SrCaFeN2 in C2/m (-2.25% uniaxial strain along [100]) was studied in DFT-HSE06, where its lattice parameter along the a axis equals 11.60 Å, its unit-cell edge length b equals 5.005 Å, its c equals 7.511 Å, its density ρ equals 3.943 g/cm^3, its average nearest-neighbor distance equals 2.125 Å and its minimum distance from N to its nearest neighbors equals 1.889 Å.
Within DFT-r2SCAN, orthorhombic SnGeSeTe in Pmmm (under 4 GPa pressure) is found to have a lattice parameter along the a axis of 5.880 Å, a unit-cell edge length b of 5.886 Å, a c of 5.887 Å, a density ρ of 6.487 g/cm^3, an average nearest-neighbor distance of 2.940 Å and a minimum distance from Sn to its nearest neighbors of 2.940 Å.
hexagonal Zr3InN2 in P63/mmc (under 8 GPa pressure) was studied in DFT-r2SCAN, where its lattice parameter along the a axis equals 3.213 Å, its c equals 20.09 Å, its density ρ equals 7.703 g/cm^3, its average nearest-neighbor distance equals 2.394 Å, its minimum distance from Zr to its nearest neighbors equals 2.261 Å and its longest Zr–X distance (X = first-shell neighbor) equals 2.266 Å.
Within DFT-PBEsol, tetragonal triiron aluminide (Fe3Al) in I4/mmm (biaxial ε∥ = -1%, (001) plane) is found to have a lattice parameter along the a axis of 3.948 Å, a c of 11.59 Å, a density ρ of 7.154 g/cm^3, an average nearest-neighbor distance of 2.443 Å, a minimum distance from Al to its nearest neighbors of 2.439 Å and a longest Al–X distance (X = first-shell neighbor) of 2.458 Å. Experimentally, unstrained Fe3Al (Fm-3m) has a density of 6.72 g/cm³.
Within DFT-r2SCAN, orthorhombic Ag2SnSe3 in Cmc21 (biaxial ε∥ = -4.5%, (001) plane) is found to have a lattice parameter along the a axis of 12.21 Å, a unit-cell edge length b of 7.109 Å, a c of 7.356 Å, a density ρ of 5.941 g/cm^3, an average nearest-neighbor distance of 2.534 Å and a minimum distance from Ag to its nearest neighbors of 2.563 Å. Measurements on Ag2SnSe3 (cubic) find a density of 7.02 g/cm³ (synthesized at 6.5 GPa and 1000 C).
Within DFT-PBEsol, hexagonal WAu5 in P-62m is found to have a lattice parameter along the a axis of 4.924 Å, a c of 4.755 Å, a density ρ of 19.44 g/cm^3 and an average nearest-neighbor distance of 2.788 Å.
Within r2SCAN+D3(BJ), trigonal Zr4S2Se5Te in P3m1 is found to have a lattice parameter along the a axis of 3.775 Å, a c of 24.72 Å, a density ρ of 5.178 g/cm^3, an average nearest-neighbor distance of 2.664 Å, a minimum distance from Te to its nearest neighbors of 2.896 Å and a longest Te–X distance (X = first-shell neighbor) of 2.896 Å.
Within rVV10, monoclinic manganese(II) molybdate (MnMoO4) in C2/c (remark: not the ground state) is found to have a lattice parameter along the a axis of 6.577 Å, a unit-cell edge length b of 11.97 Å, a c of 4.886 Å, a density ρ of 4.909 g/cm^3, an average nearest-neighbor distance of 1.865 Å and an angle between the a and c axes of the conventional cell of 130.9 degrees. In experiments on MnMoO4 (α, C2/m), the density is 4.05 g/cm³ (297 K, pycnometry).
orthorhombic TiNb2 in Cmcm (biaxial ε∥ = -2%, (100) plane) was studied in DFT-r2SCAN, where its lattice parameter along the a axis equals 3.423 Å, its unit-cell edge length b equals 12.83 Å, its c equals 4.744 Å, its density ρ equals 7.448 g/cm^3, its average nearest-neighbor distance equals 2.710 Å and its minimum distance from Ti to its nearest neighbors equals 2.734 Å.
Sn5Si3Ge2 in Cm was studied in DFT-r2SCAN, where its lattice parameter along the a axis equals 22.22 Å, its unit-cell edge length b equals 4.250 Å, its c equals 6.081 Å, its density ρ equals 4.941 g/cm^3, its average nearest-neighbor distance equals 2.530 Å and its angle between the a and c axes of the conventional cell equals 105.6 degrees.
Within DFT-r2SCAN, monoclinic Ca2N2S in C2/c (under 8 GPa pressure) is found to have a lattice parameter along the a axis of 13.06 Å, a unit-cell edge length b of 3.738 Å, a c of 6.592 Å, a density ρ of 2.984 g/cm^3, an average nearest-neighbor distance of 1.940 Å and a minimum distance from N to its nearest neighbors of 1.237 Å.
Within DFT-r2SCAN, orthorhombic Rh2Ir3Pt3 in C222 is found to have a lattice parameter along the a axis of 5.462 Å, a unit-cell edge length b of 7.741 Å, a c of 5.469 Å, a density ρ of 19.64 g/cm^3 and an average nearest-neighbor distance of 2.713 Å.
Within DFT-PBEsol, hexagonal Na3Sr3Sb2Bi in P-62m is found to have a lattice parameter along the a axis of 8.216 Å, a c of 4.860 Å, a density ρ of 4.585 g/cm^3 and an average nearest-neighbor distance of 3.256 Å.
C10H6Cl2N2O4 in P-1 was studied in HSE06+D3, where its lattice parameter along the a axis equals 4.895 Å, its unit-cell edge length b equals 5.850 Å, its c equals 10.49 Å, its density ρ equals 1.662 g/cm^3 and its average nearest-neighbor distance equals 1.209 Å. As measured, C10H6Cl2N2O4 (P-1) has a = 4.782, b = 5.826, c = 10.702 Å (single crystal, 150 K, single-crystal X-ray diffraction, on the paper's own axes).
Within DFT-HSE06, CdSiP2 in I-42d (+1.5% biaxial strain in the (001) plane) is found to have a lattice parameter along the a axis of 5.779 Å, a c of 10.29 Å, a density ρ of 3.912 g/cm^3, an average nearest-neighbor distance of 2.343 Å, a minimum distance from Cd to its nearest neighbors of 2.589 Å and a longest Cd–X distance (X = first-shell neighbor) of 2.589 Å. Measurements on unstrained CdSiP2 (chalcopyrite, I-42d) find a density of 4 g/cm³. Measurements on unstrained CdSiP2 (tetragonal, I-42d) find a = 5.678, c = 10.423 Å.
Within DFT-HSE06, ZnTiF6 in Fm-3m (at 8 GPa) is found to have a lattice parameter along the a axis of 7.609 Å, a density ρ of 3.426 g/cm^3, an average nearest-neighbor distance of 1.855 Å, a minimum distance from Zn to its nearest neighbors of 1.966 Å, a longest Zn–X distance (X = first-shell neighbor) of 1.966 Å and a dilatation ΔV/V of -7.005 %.
Within DFT-PBEsol, tetragonal Mo3Cr2 in P4/mmm is found to have a lattice parameter along the a axis of 3.013 Å, a c of 15.07 Å, a density ρ of 9.512 g/cm^3 and an average nearest-neighbor distance of 2.602 Å.
Within DFT-PBEsol, orthorhombic scandium orthotantalate (ScTaO4) in Cmmm ([010] axis strained uniaxially by -1%) is found to have a lattice parameter along the a axis of 6.658 Å, a unit-cell edge length b of 6.783 Å, a c of 3.121 Å, a density ρ of 6.831 g/cm^3, an average nearest-neighbor distance of 1.996 Å and a minimum distance from Sc to its nearest neighbors of 2.078 Å.
LiAuH2S2 in Pm (at 3 GPa) was studied in DFT-PBEsol, where its lattice parameter along the a axis equals 4.300 Å, its c equals 4.676 Å, its density ρ equals 5.254 g/cm^3, its average nearest-neighbor distance equals 1.686 Å, its minimum distance from Li to its nearest neighbors equals 2.405 Å and its longest Li–X distance (X = first-shell neighbor) equals 3.015 Å.
trigonal HfSnTe4 in P-3m1 (under 4 GPa pressure) was studied in r2SCAN+D3(BJ), where its lattice parameter along the a axis equals 3.954 Å, its c equals 25.22 Å, its density ρ equals 7.855 g/cm^3, its average nearest-neighbor distance equals 2.874 Å, its minimum distance from Sn to its nearest neighbors equals 2.889 Å and its longest Sn–X distance (X = first-shell neighbor) equals 2.901 Å.
tetragonal silver selenogallate (AgGaSe2) in P-4m2 was studied in DFT-r2SCAN, where its lattice parameter along the a axis equals 3.954 Å, its c equals 6.352 Å, its density ρ equals 5.610 g/cm^3 and its average nearest-neighbor distance equals 2.488 Å. In experiments on AgGaSe2 (chalcopyrite, I-42d), the density is 5.84 g/cm³ (X-ray).
Within DFT-r2SCAN, monoclinic TaPt5 in C2/m is found to have a lattice parameter along the a axis of 8.988 Å, a unit-cell edge length b of 3.898 Å, a c of 5.628 Å, a density ρ of 20.62 g/cm^3, an average nearest-neighbor distance of 2.741 Å and an angle between the a and c axes of the conventional cell of 109.2 degrees.
Within DFT-r2SCAN, rhombohedral Hg4ZnSe2Te3 in R3m is found to have a lattice parameter along the a axis of 4.470 Å, a c of 55.03 Å, a density ρ of 7.369 g/cm^3, an average nearest-neighbor distance of 2.717 Å, a minimum distance from Hg to its nearest neighbors of 2.659 Å and a longest Hg–X distance (X = first-shell neighbor) of 2.809 Å.
Within DFT-HSE06, Mg3SnSi2O8 in C2/m (-1% biaxial strain in the (100) plane) is found to have a lattice parameter along the a axis of 11.95 Å, a unit-cell edge length b of 5.768 Å, a c of 4.902 Å, a density ρ of 3.708 g/cm^3, an average nearest-neighbor distance of 1.773 Å and a minimum distance from O to its nearest neighbors of 1.621 Å.
trigonal SrCu2GeS4 in P3221 was studied in DFT-r2SCAN, where its lattice parameter along the a axis equals 6.138 Å, its c equals 15.21 Å, its density ρ equals 4.173 g/cm^3 and its average nearest-neighbor distance equals 2.354 Å. When SrCu2GeS4 (trigonal) is measured, the density is 4 g/cm³ (experimental density).
Within rVV10, Hf2TiV2Se10 in P-3m1 is found to have a lattice parameter along the a axis of 3.647 Å, a c of 30.27 Å, a density ρ of 6.174 g/cm^3 and an average nearest-neighbor distance of 2.618 Å.
Within DFT-PBEsol, tetragonal TaFe6Ga in P4/mmm ([001] axis strained uniaxially by +1.5%) is found to have a lattice parameter along the a axis of 3.530 Å, a c of 7.705 Å, a density ρ of 10.13 g/cm^3, an average nearest-neighbor distance of 2.496 Å, a minimum distance from Ta to its nearest neighbors of 2.496 Å and a longest Ta–X distance (X = first-shell neighbor) of 2.677 Å.
Within DFT-r2SCAN, CaRhCoP2 in I-4m2 (at 8 GPa) is found to have a lattice parameter along the a axis of 3.892 Å, a c of 9.360 Å, a density ρ of 6.182 g/cm^3, an average nearest-neighbor distance of 2.418 Å, a minimum distance from Co to its nearest neighbors of 2.290 Å and a longest Co–X distance (X = first-shell neighbor) of 2.290 Å.
Ti6Al2PN in C2/m was studied in DFT-r2SCAN, where its lattice parameter along the a axis equals 10.87 Å, its unit-cell edge length b equals 3.212 Å, its c equals 8.742 Å, its density ρ equals 4.202 g/cm^3, its average nearest-neighbor distance equals 2.279 Å and its angle between the a and c axes of the conventional cell equals 91.20 degrees.
Within DFT-r2SCAN, orthorhombic MgZrPd2 in Cmmm is found to have a lattice parameter along the a axis of 6.669 Å, a unit-cell edge length b of 13.56 Å, a c of 3.056 Å, a density ρ of 7.894 g/cm^3, an average nearest-neighbor distance of 2.813 Å and a minimum distance from Zr to its nearest neighbors of 2.834 Å.
monoclinic SBN50 (BaSrNb4O12) in P2/m was studied in DFT-r2SCAN, where its lattice parameter along the a axis equals 6.027 Å, its unit-cell edge length b equals 3.874 Å, its c equals 10.50 Å, its density ρ equals 5.343 g/cm^3, its average nearest-neighbor distance equals 1.985 Å and its angle between the a and c axes of the conventional cell equals 90.68 degrees.
Within DFT-r2SCAN, orthorhombic Al4ZrGeS10 in Amm2 (biaxial ε∥ = -1%, (100) plane) is found to have a lattice parameter along the a axis of 11.80 Å, a unit-cell edge length b of 4.727 Å, a c of 11.72 Å, a density ρ of 3.007 g/cm^3, an average nearest-neighbor distance of 2.362 Å and a minimum distance from Ge to its nearest neighbors of 2.262 Å.